At the DFT-HSE06 level, the (100) face of Li2ZrO3 (lithium zirconate) (#65) (6.3 Å thick) shows a computed smallest direct gap of 3.361 eV. In experiments on bulk Li2ZrO3 (C2/c), the smallest direct gap is 5.5 eV (powder, UV-vis diffuse reflectance).
According to HSEsol, Co2WNb2Ti (#107) has a density of states within about 0.4 eV of the Fermi level of 0.712 states/eV per atom.